Computed values

Q: What does strained cells' levels (r2SCAN, without spin-orbit coupling) give for Sn17Ge6 (I-43m) (temperature: 300, bands: hse06, carriers: holes, doping: 19)?
A: The DP constant for holes is 1.7 eV.

Q: What does r²SCAN give for the (0001) face of Mg2NPb (P63/mmc)?
A: The surface energy per unit area is 0.7 J/m^2.

Q: What does r²SCAN give for H7Li3Pd2 (I4/mmm)?
A: The magnetic moment is 0.0 μB per atom.

Q: What does r²SCAN give for P2Rh2RuSiTi3 (Amm2) (spin-orbit: if heavy)?
A: The Allen-Dynes logarithmic average frequency ωln (r2SCAN, any SOC correction included) is 18.7 meV, the London magnetic penetration depth of the defect-free crystal (r2SCAN plus any SOC correction) is 126 nm, the coherence length ξ of the defect-free superconductor from r2SCAN, with any correction for spin-orbit interaction is 84 nm, the relative spread of the superconducting gap over the Fermi surface (r2SCAN, with any SOC correction) is 37 % and the λ × mean-squared phonon energy from r2SCAN (SOC correction included, if any) is 277 meV².

Task: estimate the r2SCAN+rVV10 result for SrPb4Se5 (P4/mmm).
Answer: formation energy from the elements -1.0 eV per atom

Task: estimate the r²SCAN result for the (101) face of AgLaO6TeZn (P21).
Answer: surface energy per unit area 0.9 J/m^2

Task: estimate the r²SCAN result for HgK (P-1).
Answer: average volume per atom 37 Å3/atom
Experimentally, HgK (P-1) has a volume of 36.73 Å³/atom (diffraction).

Task: estimate the r2SCAN+rVV10, from the Fermi surface result for Bi5Te7Y6 (Pmm2).
Answer: average plasma frequency 3.62 eV

Task: estimate the r²SCAN result for D03 LaMg3.
Answer: magnetic moment 0.0 μB per atom

Q: What does r²SCAN give for Cu11GeS15Zn3 (Cm)?
A: The modulus of rigidity is 27 GPa and the modulus of elasticity in tension is 75 GPa.

Q: What does phonons at Γ and the response to a field (r2SCAN) give for Bi2Sn2Sr7 (R-3m) (temperature: 900, bands: hse06, carriers: holes, doping: 19)?
A: The static dielectric constant used in AMSET is 15.1 and the effective polar-optical-phonon (POP) energy is 15 meV.

Q: What does r²SCAN give for NaTa3Ir3CuSnGeSb2 (R3m)?
A: The average volume per atom is 20 Å3/atom.